formula	space group	case	functional	result	measured
rhombohedral PbB2GeO6	R-3, rhombohedral	-1.5% equibiaxial strain in (0001)	CHGNet 0.3.0 (machine-learned potential)	E(ε) − E(0) 3.838 meV atom⁻¹; ⟨σ_∥⟩ (tension positive) -3.251 GPa	-
rutile SnO2	P42/mnm	+2.4% biaxial strain in the (110) plane	GGA-PBE	mean atomic volume 13 Å³ per atom	unstrained SnO2 (P42/mnm): volume 11.91 Å³/atom (diffraction)